Relaxed structures from a DFT study of C on Mo's site in MoSe2 (P63/mmc)

They can include metastable forms and reference structures, such as a clean host or a free molecule. Learned potentials proposed many of the starting structures, and made any amorphous part.

A periodic cell (CMo17Se36, charge -4), relaxed in r2SCAN+rVV10 with forces of up to 0.28 eV/Å left:
54
Lattice="9.916 0 0 4.958 8.5875 0 0 0 13.0926" pbc="T T T"
Se 11.494 6.649 1.519
Se 5.062 0.928 1.583
Se 1.812 1.024 1.555
Se 6.591 3.848 1.595
Se 9.868 3.843 1.622
Se 4.909 6.672 1.614
Se 8.2 6.739 1.644
Se 3.243 3.791 1.665
Se 8.469 1.005 1.771
C 9.585 0.38 3.263
Mo 3.426 1.824 3.28
Mo 6.625 1.943 3.265
Mo 4.928 4.762 3.269
Mo 8.206 4.809 3.259
Mo 11.486 4.853 3.272
Mo 13.001 7.545 3.269
Mo 9.946 7.614 3.27
Mo 6.563 7.79 3.276
Se 8.486 1.019 4.753
Se 3.244 3.798 4.882
Se 6.599 3.848 4.931
Se 9.868 3.828 4.9
Se 4.906 6.671 4.931
Se 8.209 6.721 4.89
Se 5.074 0.923 4.96
Se 1.849 0.989 5.043
Se 11.498 6.65 5.02
Se 3.307 1.919 8.147
Se 11.566 4.772 8.148
Se 6.626 1.927 8.16
Se 9.922 1.929 8.158
Se 4.96 4.789 8.15
Se 8.267 4.788 8.153
Se 6.613 7.639 8.152
Se 13.229 7.65 8.158
Se 9.921 7.654 8.168
Mo 1.665 0.967 9.817
Mo 4.959 0.999 9.824
Mo 8.278 0.97 9.822
Mo 3.306 3.824 9.821
Mo 6.617 3.84 9.822
Mo 9.918 3.841 9.825
Mo 4.965 6.694 9.826
Mo 8.264 6.692 9.825
Mo 11.59 6.668 9.818
Se 3.305 1.917 11.498
Se 6.629 1.925 11.485
Se 9.927 1.923 11.484
Se 4.963 4.784 11.495
Se 8.262 4.79 11.499
Se 11.569 4.777 11.496
Se 9.926 7.65 11.477
Se 13.223 7.648 11.485
Se 6.614 7.652 11.49

A periodic cell (CMo17Se36, charge -3, atomic moments summing to 0.8 μB), relaxed in r2SCAN+rVV10 with forces of up to 0.41 eV/Å left:
54
Lattice="9.916 0 0 4.958 8.5875 0 0 0 13.0926" pbc="T T T"
Se 11.494 6.662 1.521
Se 5.074 0.93 1.593
Se 1.816 1.016 1.569
Se 6.584 3.845 1.596
Se 9.86 3.855 1.625
Se 4.909 6.667 1.624
Se 8.203 6.735 1.637
Se 3.228 3.79 1.669
Se 8.491 1.013 1.774
C 9.613 0.382 3.263
Mo 3.418 1.81 3.278
Mo 6.644 1.947 3.266
Mo 4.92 4.754 3.269
Mo 8.191 4.809 3.261
Mo 11.465 4.86 3.271
Mo 13.015 7.55 3.27
Mo 9.942 7.615 3.27
Mo 6.572 7.766 3.277
Se 8.507 1.025 4.751
Se 5.083 0.926 4.949
Se 3.228 3.797 4.877
Se 6.59 3.845 4.933
Se 9.861 3.837 4.894
Se 4.904 6.666 4.923
Se 8.21 6.718 4.9
Se 1.846 0.987 5.018
Se 11.496 6.662 5.018
Se 3.311 1.919 8.15
Se 6.62 1.923 8.161
Se 9.924 1.929 8.161
Se 4.958 4.785 8.155
Se 8.27 4.786 8.152
Se 11.565 4.78 8.152
Se 6.611 7.646 8.156
Se 9.917 7.647 8.162
Se 13.228 7.647 8.159
Mo 1.668 0.97 9.819
Mo 4.965 0.978 9.823
Mo 8.277 0.97 9.822
Mo 3.309 3.83 9.822
Mo 6.619 3.839 9.822
Mo 9.92 3.842 9.825
Mo 4.966 6.694 9.824
Mo 8.264 6.693 9.823
Mo 11.58 6.688 9.821
Se 3.309 1.917 11.496
Se 6.622 1.922 11.484
Se 9.926 1.924 11.482
Se 4.959 4.782 11.49
Se 8.266 4.787 11.496
Se 11.567 4.782 11.492
Se 9.919 7.644 11.482
Se 13.224 7.646 11.485
Se 6.611 7.652 11.489

A periodic cell (CMo17Se36, charge -3, atomic moments summing to 0.7 μB), relaxed in r2SCAN+rVV10 with forces of up to 0.17 eV/Å left:
54
Lattice="9.916 0 0 4.958 8.5875 0 0 0 13.0926" pbc="T T T"
Se 4.98 0.884 1.528
Se 8.296 6.644 1.544
Se 11.578 6.646 1.531
Se 1.628 0.907 1.632
Se 3.307 3.747 1.567
Se 6.642 3.753 1.572
Se 9.925 3.758 1.61
Se 4.979 6.627 1.573
Se 8.336 0.929 1.654
Mo 3.36 1.821 3.202
Mo 6.571 1.833 3.215
Mo 4.973 4.708 3.214
Mo 8.278 4.766 3.203
Mo 11.58 4.762 3.198
Mo 6.651 7.535 3.216
Mo 13.21 7.526 3.22
Mo 9.931 7.579 3.22
C 9.929 1.848 4.46
Se 3.313 3.754 4.848
Se 1.625 0.895 4.87
Se 4.972 0.888 4.914
Se 8.314 0.914 4.876
Se 9.926 3.718 4.864
Se 6.632 3.761 4.851
Se 4.975 6.604 4.869
Se 8.289 6.627 4.901
Se 11.576 6.625 4.909
Se 3.31 1.916 8.161
Se 6.626 1.912 8.162
Se 9.924 1.917 8.169
Se 4.966 4.777 8.163
Se 8.274 4.778 8.171
Se 11.577 4.774 8.167
Se 6.617 7.639 8.162
Se 9.925 7.641 8.169
Se 13.23 7.639 8.16
Mo 1.67 0.956 9.827
Mo 4.969 0.972 9.826
Mo 8.277 0.955 9.828
Mo 3.317 3.823 9.827
Mo 6.624 3.822 9.826
Mo 9.932 3.833 9.833
Mo 4.97 6.693 9.827
Mo 8.269 6.694 9.829
Mo 11.59 6.685 9.828
Se 3.31 1.909 11.501
Se 6.626 1.907 11.498
Se 9.926 1.911 11.491
Se 4.969 4.776 11.496
Se 8.271 4.779 11.495
Se 11.577 4.776 11.5
Se 6.619 7.646 11.502
Se 9.927 7.642 11.489
Se 13.23 7.644 11.501

A periodic cell (CMo17Se36, charge -3, atomic moments summing to 0.7 μB), relaxed in r2SCAN+rVV10 with forces of up to 0.19 eV/Å left:
54
Lattice="9.916 0 0 4.958 8.5875 0 0 0 13.0926" pbc="T T T"
Se 4.972 0.963 1.622
Se 8.316 0.99 1.628
Se 8.284 6.698 1.638
Se 11.576 6.694 1.621
Se 1.62 0.984 1.666
Se 3.306 3.826 1.681
Se 6.623 3.84 1.667
Se 9.919 3.794 1.656
Se 4.981 6.691 1.674
C 9.916 1.923 2.075
Mo 3.36 1.901 3.334
Mo 6.583 1.921 3.308
Mo 4.968 4.781 3.315
Mo 8.264 4.826 3.328
Mo 11.581 4.829 3.336
Mo 6.66 7.616 3.331
Mo 9.934 7.647 3.311
Mo 13.21 7.612 3.309
Se 1.679 0.959 4.944
Se 8.347 1.006 4.865
Se 9.926 3.826 4.929
Se 4.994 0.959 4.995
Se 3.304 3.824 4.968
Se 6.633 3.825 4.959
Se 4.974 6.703 4.961
Se 8.3 6.706 4.986
Se 11.585 6.717 4.994
Se 3.304 1.902 8.162
Se 6.612 1.901 8.162
Se 9.913 1.905 8.166
Se 4.957 4.767 8.168
Se 8.266 4.763 8.159
Se 11.565 4.765 8.16
Se 6.611 7.624 8.167
Se 9.918 7.627 8.172
Se 13.22 7.634 8.167
Mo 1.661 0.951 9.825
Mo 4.96 0.958 9.833
Mo 8.261 0.957 9.831
Mo 3.304 3.813 9.834
Mo 6.616 3.812 9.833
Mo 9.915 3.82 9.829
Mo 4.959 6.676 9.835
Mo 8.267 6.667 9.832
Mo 11.575 6.67 9.833
Se 3.301 1.903 11.494
Se 6.61 1.903 11.498
Se 9.918 1.904 11.487
Se 4.957 4.764 11.497
Se 8.264 4.763 11.497
Se 11.566 4.762 11.497
Se 6.612 7.628 11.49
Se 9.918 7.625 11.494
Se 13.222 7.632 11.494

A periodic cell (CMo17Se36, atomic moments summing to 1.7 μB), relaxed in r2SCAN+rVV10 with forces of up to 0.21 eV/Å left:
54
Lattice="9.916 0 0 4.958 8.5875 0 0 0 13.0926" pbc="T T T"
Se 1.715 0.9 1.526
Se 3.273 3.835 1.54
Se 9.87 3.957 1.521
Se 8.28 6.725 1.517
Se 5.034 0.983 1.587
Se 6.591 3.808 1.571
Se 4.906 6.716 1.571
Se 11.6 6.786 1.583
Se 8.833 1.32 2.297
Mo 3.307 1.907 3.17
Mo 4.918 4.78 3.217
Mo 8.186 4.843 3.188
Mo 11.537 4.821 3.168
Mo 6.601 7.577 3.187
Mo 9.901 7.658 3.231
Mo 6.569 1.968 3.337
Mo 13.22 7.616 3.337
C 9.663 1.795 4.104
Se 1.476 0.982 4.716
Se 9.825 3.703 4.721
Se 3.243 3.816 4.83
Se 4.878 0.966 4.922
Se 6.564 3.892 4.906
Se 4.968 6.651 4.906
Se 8.244 6.705 4.896
Se 11.506 6.652 4.924
Se 8.184 0.939 5.11
Se 3.311 1.909 8.171
Se 6.612 1.913 8.168
Se 9.93 1.913 8.172
Se 4.964 4.769 8.17
Se 8.274 4.774 8.174
Se 11.574 4.769 8.173
Se 6.621 7.635 8.175
Se 9.922 7.634 8.173
Se 13.231 7.627 8.17
Mo 1.667 0.96 9.833
Mo 4.97 0.961 9.829
Mo 8.277 0.961 9.816
Mo 3.317 3.82 9.831
Mo 6.624 3.824 9.828
Mo 9.928 3.822 9.834
Mo 4.973 6.683 9.829
Mo 8.276 6.685 9.833
Mo 11.581 6.684 9.828
Se 3.314 1.907 11.493
Se 6.624 1.907 11.482
Se 9.918 1.905 11.484
Se 4.967 4.771 11.489
Se 8.271 4.771 11.489
Se 11.574 4.774 11.489
Se 6.617 7.636 11.489
Se 9.928 7.636 11.485
Se 13.229 7.64 11.478

A periodic cell (CMo17Se36, charge -2), relaxed in r2SCAN+rVV10 with forces of up to 0.17 eV/Å left:
54
Lattice="9.916 0 0 4.958 8.5875 0 0 0 13.0926" pbc="T T T"
Se 9.887 3.877 1.536
Se 8.204 0.944 1.627
Se 4.915 0.954 1.616
Se 3.38 3.819 1.608
Se 6.604 3.803 1.616
Se 11.587 6.718 1.583
Se 8.243 6.774 1.618
Se 4.996 6.74 1.673
Se 1.397 1.085 1.957
C 10.746 2.736 2.899
Mo 8.256 4.825 3.207
Mo 11.581 4.793 3.203
Mo 3.335 1.914 3.348
Mo 6.545 1.893 3.266
Mo 4.987 4.796 3.284
Mo 9.925 7.626 3.284
Mo 13.188 7.582 3.295
Mo 6.654 7.641 3.387
Se 9.883 3.38 4.518
Se 8.205 0.904 4.933
Se 6.656 3.812 4.904
Se 3.317 3.851 4.938
Se 11.555 6.624 4.949
Se 4.994 0.939 4.965
Se 8.334 6.622 4.964
Se 4.945 6.698 4.96
Se 1.795 0.905 5.103
Se 3.305 1.903 8.154
Se 6.612 1.899 8.153
Se 9.909 1.901 8.161
Se 4.956 4.759 8.164
Se 8.262 4.758 8.169
Se 11.563 4.761 8.168
Se 6.607 7.623 8.157
Se 9.914 7.626 8.164
Se 13.214 7.63 8.153
Mo 1.658 0.948 9.812
Mo 8.258 0.947 9.821
Mo 4.963 0.955 9.822
Mo 3.307 3.809 9.826
Mo 6.611 3.804 9.827
Mo 9.919 3.812 9.831
Mo 4.954 6.679 9.823
Mo 8.263 6.677 9.823
Mo 11.575 6.679 9.825
Se 3.297 1.894 11.486
Se 6.611 1.892 11.498
Se 9.913 1.891 11.479
Se 4.953 4.764 11.487
Se 8.258 4.765 11.483
Se 11.571 4.764 11.485
Se 6.605 7.632 11.481
Se 9.912 7.627 11.482
Se 13.218 7.634 11.491

A periodic cell (CMo17Se36, charge -1, atomic moments summing to 0.8 μB), relaxed in r2SCAN+rVV10 with forces of up to 0.22 eV/Å left:
54
Lattice="9.916 0 0 4.958 8.5875 0 0 0 13.0926" pbc="T T T"
Se 9.884 3.894 1.515
Se 4.923 0.944 1.619
Se 3.392 3.83 1.6
Se 6.585 3.813 1.605
Se 11.588 6.708 1.588
Se 8.232 6.766 1.617
Se 8.227 0.949 1.675
Se 4.991 6.763 1.69
Se 1.434 1.111 1.913
C 10.753 2.739 2.855
Mo 8.23 4.794 3.206
Mo 11.593 4.777 3.195
Mo 3.347 1.929 3.336
Mo 6.55 1.909 3.274
Mo 4.98 4.807 3.289
Mo 9.924 7.611 3.286
Mo 13.169 7.607 3.305
Mo 6.654 7.65 3.396
Se 9.895 3.318 4.495
Se 6.642 3.817 4.916
Se 3.316 3.851 4.94
Se 11.547 6.604 4.949
Se 4.991 0.936 4.96
Se 8.179 0.907 4.956
Se 8.332 6.608 4.962
Se 4.947 6.71 4.972
Se 1.815 0.902 5.087
Se 3.306 1.904 8.16
Se 6.608 1.901 8.159
Se 9.909 1.901 8.164
Se 4.956 4.76 8.168
Se 8.262 4.757 8.173
Se 11.562 4.759 8.171
Se 6.608 7.623 8.162
Se 9.913 7.625 8.167
Se 13.214 7.628 8.159
Mo 1.656 0.95 9.815
Mo 8.259 0.949 9.821
Mo 4.962 0.954 9.825
Mo 3.307 3.811 9.828
Mo 6.611 3.807 9.83
Mo 9.918 3.811 9.832
Mo 4.956 6.678 9.824
Mo 8.264 6.676 9.826
Mo 11.573 6.676 9.825
Se 3.298 1.896 11.485
Se 6.609 1.893 11.493
Se 9.912 1.891 11.479
Se 4.953 4.765 11.486
Se 8.259 4.764 11.485
Se 11.57 4.764 11.485
Se 6.604 7.631 11.478
Se 9.914 7.626 11.482
Se 13.217 7.631 11.487

A periodic cell (CMo37Se76, charge -3, atomic moments summing to 0.8 μB), relaxed in r2SCAN+rVV10 with forces of up to 0.17 eV/Å left:
114
Lattice="-11.5687 -8.5875 0 -13.2214 5.725 0 -6.6107 0 -13.0926" pbc="T T T"
Se -16.358 -7.615 -11.551
Se -24.778 -4.814 -11.481
Se -21.459 -4.794 -11.485
Se -18.189 -4.742 -11.461
Se -26.38 -1.966 -11.489
Se -10.027 -1.986 -11.54
Se -23.115 -1.944 -11.48
Se -19.835 -1.894 -11.479
Se -16.557 -1.862 -11.496
Se -13.279 -1.934 -11.475
Se -24.842 0.906 -11.48
Se -21.52 0.948 -11.479
Se -11.557 0.913 -11.479
Se -18.204 0.987 -11.479
Se -14.89 0.966 -11.482
Se -19.897 3.8 -11.488
Se -16.577 3.845 -11.457
Se -14.948 -4.8 -11.442
Se -8.085 0.968 -11.315
Mo -14.797 -6.761 -9.819
Mo -26.42 -3.852 -9.819
Mo -23.122 -3.859 -9.822
Mo -19.862 -3.791 -9.823
Mo -13.264 -3.843 -9.82
Mo -16.589 -3.73 -9.82
Mo -8.493 -1.08 -9.821
Mo -24.764 -1 -9.821
Mo -21.489 -0.95 -9.822
Mo -11.605 -1.012 -9.82
Mo -18.191 -0.919 -9.82
Mo -14.91 -0.935 -9.82
C -6.965 0.362 -9.824
Mo -23.201 1.873 -9.821
Mo -19.875 1.904 -9.82
Mo -16.54 1.919 -9.82
Mo -13.218 1.872 -9.82
Mo -9.925 1.9 -9.822
Mo -18.235 4.882 -9.818
Se -8.076 0.976 -8.336
Se -21.456 -4.794 -8.159
Se -14.949 -4.798 -8.198
Se -11.619 -4.819 -8.161
Se -18.188 -4.746 -8.186
Se -26.378 -1.966 -8.15
Se -23.115 -1.946 -8.164
Se -19.837 -1.896 -8.163
Se -13.278 -1.934 -8.164
Se -21.521 0.946 -8.163
Se -11.554 0.914 -8.163
Se -18.204 0.987 -8.161
Se -14.888 0.966 -8.159
Se -19.899 3.799 -8.152
Se -16.575 3.843 -8.181
Se -13.207 3.773 -8.16
Se -16.352 -7.622 -8.077
Se -10.026 -1.985 -8.101
Se -16.557 -1.863 -8.143
Se -18.17 -6.673 -4.94
Se -14.864 -6.675 -4.94
Se -11.557 -6.675 -4.933
Se -23.13 -3.812 -4.936
Se -19.824 -3.813 -4.943
Se -16.52 -3.816 -4.943
Se -13.216 -3.817 -4.935
Se -9.913 -3.815 -4.932
Se -21.48 -0.952 -4.935
Se -18.174 -0.953 -4.938
Se -14.865 -0.952 -4.936
Se -11.563 -0.953 -4.932
Se -8.258 -0.949 -4.939
Se -4.956 -0.949 -4.944
Se -19.828 1.909 -4.939
Se -16.521 1.911 -4.938
Se -13.212 1.912 -4.937
Se -9.904 1.91 -4.938
Se -14.867 4.775 -4.94
Mo -13.212 -7.631 -3.278
Mo -21.478 -4.766 -3.275
Mo -18.172 -4.766 -3.279
Mo -14.866 -4.768 -3.271
Mo -11.563 -4.767 -3.269
Mo -8.258 -4.768 -3.275
Mo -23.128 -1.906 -3.27
Mo -19.827 -1.907 -3.275
Mo -16.52 -1.908 -3.278
Mo -13.215 -1.909 -3.272
Mo -9.91 -1.906 -3.273
Mo -6.606 -1.907 -3.278
Mo -18.175 0.956 -3.277
Mo -14.866 0.958 -3.276
Mo -11.56 0.958 -3.276
Mo -8.253 0.958 -3.274
Mo -4.948 0.957 -3.279
Mo -16.523 3.822 -3.279
Mo -13.215 3.82 -3.275
Se -14.863 -6.681 -1.613
Se -11.561 -6.677 -1.61
Se -23.132 -3.812 -1.61
Se -19.826 -3.814 -1.613
Se -16.52 -3.813 -1.613
Se -13.213 -3.817 -1.603
Se -9.913 -3.814 -1.604
Se -6.606 -3.815 -1.613
Se -21.476 -0.951 -1.607
Se -18.172 -0.953 -1.617
Se -14.868 -0.951 -1.614
Se -11.563 -0.95 -1.612
Se -8.256 -0.951 -1.614
Se -4.955 -0.951 -1.618
Se -16.521 1.911 -1.619
Se -13.213 1.913 -1.613
Se -9.906 1.912 -1.613
Se -6.6 1.913 -1.615
Se -14.87 4.775 -1.613

A periodic cell (CMo17Se36, charge -3, net moment 1 μB), relaxed in HSE06 with forces of up to 0.34 eV/Å left:
54
Lattice="9.916 0 0 4.958 8.5875 0 0 0 13.0926" pbc="T T T"
Se 11.487 6.662 1.544
Se 5.079 0.932 1.615
Se 1.827 1.009 1.586
Se 6.588 3.846 1.621
Se 9.857 3.859 1.64
Se 4.904 6.665 1.647
Se 3.227 3.786 1.688
Se 8.204 6.734 1.663
Se 8.489 1.004 1.795
C 9.602 0.375 3.266
Mo 3.421 1.81 3.276
Mo 6.65 1.946 3.268
Mo 4.918 4.75 3.27
Mo 8.185 4.812 3.264
Mo 11.467 4.866 3.271
Mo 13.009 7.547 3.271
Mo 9.94 7.621 3.271
Mo 6.569 7.768 3.276
Se 8.501 1.012 4.735
Se 5.086 0.929 4.928
Se 3.227 3.791 4.857
Se 6.593 3.846 4.913
Se 9.858 3.845 4.884
Se 4.901 6.663 4.901
Se 8.209 6.721 4.877
Se 1.85 0.988 4.991
Se 11.488 6.661 4.997
Se 3.315 1.922 8.177
Se 6.622 1.923 8.184
Se 9.926 1.929 8.181
Se 4.96 4.785 8.18
Se 8.27 4.787 8.174
Se 11.567 4.782 8.174
Se 6.612 7.648 8.178
Se 9.917 7.648 8.183
Se 13.228 7.648 8.18
Mo 1.668 0.971 9.82
Mo 4.967 0.974 9.823
Mo 8.278 0.971 9.821
Mo 3.309 3.832 9.822
Mo 6.621 3.837 9.821
Mo 9.922 3.841 9.824
Mo 4.965 6.696 9.823
Mo 8.264 6.694 9.822
Mo 11.577 6.691 9.82
Se 3.312 1.919 11.468
Se 6.623 1.922 11.46
Se 9.927 1.925 11.461
Se 4.961 4.783 11.463
Se 8.268 4.787 11.472
Se 11.57 4.784 11.468
Se 9.919 7.645 11.46
Se 13.225 7.647 11.463
Se 6.613 7.652 11.465

A periodic cell (CMo17Se36, charge -4), relaxed in HSE06 with forces of up to 0.25 eV/Å left:
54
Lattice="9.916 0 0 4.958 8.5875 0 0 0 13.0926" pbc="T T T"
Se 11.489 6.651 1.54
Se 5.065 0.927 1.608
Se 1.827 1.01 1.569
Se 6.593 3.849 1.618
Se 9.866 3.855 1.645
Se 4.906 6.67 1.641
Se 3.239 3.79 1.688
Se 8.203 6.738 1.666
Se 8.473 1 1.799
C 9.582 0.37 3.268
Mo 3.427 1.826 3.277
Mo 6.627 1.941 3.268
Mo 4.927 4.756 3.269
Mo 8.193 4.811 3.263
Mo 11.487 4.861 3.272
Mo 13 7.541 3.27
Mo 9.944 7.613 3.271
Mo 6.564 7.782 3.274
Se 8.483 1.009 4.733
Se 5.073 0.923 4.937
Se 3.24 3.797 4.858
Se 6.599 3.849 4.912
Se 9.864 3.842 4.881
Se 4.904 6.668 4.903
Se 8.209 6.725 4.871
Se 1.852 0.989 5.012
Se 11.491 6.651 5.001
Se 3.307 1.92 8.169
Se 6.624 1.927 8.184
Se 9.922 1.93 8.178
Se 4.961 4.788 8.174
Se 8.27 4.79 8.177
Se 11.568 4.771 8.168
Se 6.614 7.641 8.174
Se 13.231 7.648 8.182
Se 9.922 7.653 8.187
Mo 1.662 0.972 9.816
Mo 4.958 0.998 9.823
Mo 8.28 0.972 9.821
Mo 3.307 3.826 9.821
Mo 6.62 3.842 9.82
Mo 9.921 3.84 9.825
Mo 4.969 6.694 9.827
Mo 8.265 6.695 9.824
Mo 11.591 6.668 9.816
Se 3.305 1.918 11.473
Se 6.627 1.927 11.459
Se 9.925 1.924 11.463
Se 4.963 4.784 11.471
Se 8.263 4.791 11.476
Se 11.57 4.777 11.474
Se 13.224 7.646 11.461
Se 6.616 7.653 11.467
Se 9.927 7.65 11.456

A periodic cell (CMo17Se36, charge -4), relaxed in HSE06:
54
Lattice="9.916 0 0 4.958 8.5875 0 0 0 13.0926" pbc="T T T"
Se 11.482 6.661 1.545
Se 5.087 0.931 1.615
Se 1.845 1.001 1.576
Se 6.59 3.847 1.624
Se 9.853 3.862 1.642
Se 4.9 6.667 1.648
Se 3.227 3.786 1.69
Se 8.204 6.728 1.665
Se 8.497 1.005 1.807
C 9.587 0.371 3.274
Mo 3.428 1.81 3.274
Mo 6.65 1.948 3.272
Mo 4.919 4.752 3.272
Mo 8.184 4.81 3.27
Mo 11.465 4.868 3.273
Mo 13.004 7.546 3.274
Mo 9.939 7.622 3.273
Mo 6.571 7.768 3.274
Se 8.498 1.003 4.74
Se 5.088 0.93 4.932
Se 3.227 3.787 4.856
Se 6.591 3.848 4.919
Se 9.855 3.853 4.895
Se 4.899 6.665 4.9
Se 8.206 6.723 4.88
Se 1.851 0.996 4.975
Se 11.482 6.659 5
Se 3.284 1.934 8.157
Se 6.627 1.929 8.19
Se 9.924 1.926 8.171
Se 11.564 4.747 8.152
Se 4.947 4.777 8.183
Se 8.271 4.795 8.181
Se 6.62 7.646 8.184
Se 13.233 7.649 8.188
Se 9.954 7.669 8.214
Mo 1.657 0.983 9.819
Mo 8.303 0.987 9.82
Mo 4.917 1.055 9.822
Mo 3.283 3.817 9.82
Mo 6.614 3.847 9.819
Mo 9.928 3.826 9.821
Mo 11.619 6.603 9.818
Mo 4.969 6.686 9.82
Mo 8.275 6.7 9.82
Se 9.955 7.665 11.427
Se 3.282 1.933 11.485
Se 6.629 1.929 11.451
Se 9.924 1.924 11.469
Se 11.565 4.749 11.487
Se 4.948 4.777 11.456
Se 8.269 4.795 11.46
Se 6.62 7.647 11.455
Se 13.232 7.648 11.451

A periodic cell (CMo17Se36), relaxed in HSE06 with forces of up to 0.10 eV/Å left:
54
Lattice="9.916 0 0 4.958 8.5875 0 0 0 13.0926" pbc="T T T"
Se 9.895 3.901 1.512
Se 4.905 0.936 1.642
Se 3.41 3.838 1.61
Se 6.594 3.804 1.634
Se 11.586 6.709 1.618
Se 8.223 6.779 1.624
Se 8.198 0.946 1.701
Se 4.991 6.775 1.721
Se 1.46 1.145 1.9
C 10.73 2.741 2.813
Mo 8.246 4.822 3.204
Mo 11.607 4.763 3.183
Mo 3.353 1.948 3.333
Mo 6.546 1.867 3.273
Mo 4.979 4.811 3.291
Mo 9.915 7.608 3.288
Mo 13.162 7.611 3.323
Mo 6.655 7.664 3.401
Se 9.909 3.291 4.448
Se 4.976 0.931 4.945
Se 6.65 3.809 4.882
Se 3.321 3.851 4.924
Se 11.534 6.584 4.922
Se 8.138 0.885 4.967
Se 8.328 6.618 4.955
Se 4.965 6.71 4.966
Se 1.811 0.896 5.052
Se 3.307 1.905 8.191
Se 6.607 1.903 8.19
Se 9.911 1.902 8.188
Se 4.958 4.763 8.194
Se 8.265 4.758 8.197
Se 11.564 4.759 8.194
Se 6.61 7.623 8.189
Se 9.914 7.626 8.192
Se 13.217 7.626 8.187
Mo 8.261 0.949 9.823
Mo 1.655 0.951 9.819
Mo 4.961 0.952 9.829
Mo 3.308 3.813 9.829
Mo 6.612 3.81 9.832
Mo 9.919 3.809 9.833
Mo 4.958 6.678 9.826
Mo 8.266 6.675 9.828
Mo 11.572 6.675 9.826
Se 3.3 1.898 11.463
Se 6.61 1.897 11.467
Se 9.913 1.892 11.459
Se 4.956 4.767 11.464
Se 8.261 4.764 11.465
Se 11.571 4.765 11.463
Se 6.607 7.632 11.459
Se 9.915 7.627 11.462
Se 13.219 7.629 11.464

A periodic cell (CMo17Se36, charge -3, net moment 1 μB), relaxed in DD-RSH-CAM with forces of up to 0.26 eV/Å left:
54
Lattice="9.916 0 0 4.958 8.5875 0 0 0 13.0926" pbc="T T T"
Se 11.489 6.663 1.542
Se 5.077 0.931 1.613
Se 1.825 1.009 1.583
Se 6.589 3.846 1.621
Se 9.857 3.857 1.64
Se 4.905 6.665 1.645
Se 3.227 3.786 1.688
Se 8.204 6.735 1.662
Se 8.489 1.005 1.794
C 9.603 0.376 3.266
Mo 3.418 1.81 3.276
Mo 6.649 1.942 3.268
Mo 4.917 4.751 3.27
Mo 8.191 4.814 3.264
Mo 11.467 4.867 3.271
Mo 13.01 7.547 3.27
Mo 9.941 7.621 3.271
Mo 6.569 7.769 3.276
Se 8.502 1.014 4.737
Se 5.084 0.928 4.93
Se 3.227 3.791 4.857
Se 6.593 3.846 4.912
Se 9.858 3.843 4.885
Se 4.902 6.663 4.903
Se 8.209 6.722 4.878
Se 1.848 0.987 4.994
Se 11.49 6.662 5
Se 3.314 1.922 8.176
Se 6.621 1.922 8.183
Se 9.925 1.929 8.181
Se 4.96 4.785 8.179
Se 8.27 4.786 8.172
Se 11.567 4.781 8.173
Se 6.612 7.648 8.177
Se 9.917 7.647 8.183
Se 13.228 7.648 8.179
Mo 1.668 0.971 9.82
Mo 4.967 0.975 9.822
Mo 8.278 0.971 9.821
Mo 3.309 3.832 9.822
Mo 6.621 3.838 9.821
Mo 9.922 3.842 9.824
Mo 4.966 6.696 9.823
Mo 8.263 6.693 9.822
Mo 11.578 6.691 9.82
Se 3.312 1.919 11.469
Se 6.623 1.922 11.461
Se 9.927 1.925 11.462
Se 4.961 4.783 11.464
Se 8.267 4.786 11.473
Se 11.569 4.783 11.47
Se 9.919 7.645 11.46
Se 13.225 7.647 11.464
Se 6.612 7.652 11.467

A periodic cell (CMo17Se36, charge -4), relaxed in DD-RSH-CAM with forces of up to 0.17 eV/Å left:
54
Lattice="9.916 0 0 4.958 8.5875 0 0 0 13.0926" pbc="T T T"
Se 11.49 6.651 1.539
Se 5.064 0.927 1.607
Se 1.825 1.011 1.566
Se 6.593 3.849 1.619
Se 9.866 3.854 1.644
Se 4.907 6.671 1.639
Se 3.239 3.79 1.687
Se 8.203 6.738 1.666
Se 8.473 1.002 1.798
C 9.584 0.371 3.268
Mo 3.427 1.825 3.278
Mo 6.627 1.939 3.268
Mo 4.926 4.758 3.269
Mo 8.196 4.811 3.263
Mo 11.487 4.86 3.272
Mo 13 7.542 3.27
Mo 9.945 7.613 3.271
Mo 6.564 7.785 3.274
Se 8.483 1.011 4.735
Se 5.072 0.922 4.939
Se 3.24 3.797 4.859
Se 6.599 3.849 4.911
Se 9.864 3.84 4.881
Se 4.904 6.669 4.905
Se 8.209 6.725 4.871
Se 1.851 0.989 5.015
Se 11.493 6.651 5.002
Se 3.307 1.919 8.168
Se 6.624 1.927 8.183
Se 9.921 1.93 8.177
Se 4.961 4.788 8.173
Se 8.27 4.789 8.175
Se 11.568 4.771 8.167
Se 6.614 7.641 8.173
Se 13.231 7.648 8.18
Se 9.922 7.653 8.186
Mo 1.662 0.972 9.816
Mo 4.959 0.998 9.823
Mo 8.28 0.971 9.821
Mo 3.307 3.826 9.821
Mo 6.62 3.842 9.82
Mo 9.921 3.84 9.825
Mo 4.969 6.694 9.827
Mo 8.265 6.695 9.824
Mo 11.591 6.668 9.817
Se 3.305 1.918 11.475
Se 6.627 1.926 11.46
Se 9.924 1.923 11.464
Se 4.963 4.784 11.472
Se 8.263 4.791 11.477
Se 11.57 4.776 11.475
Se 9.927 7.65 11.457
Se 13.223 7.646 11.462
Se 6.615 7.653 11.468
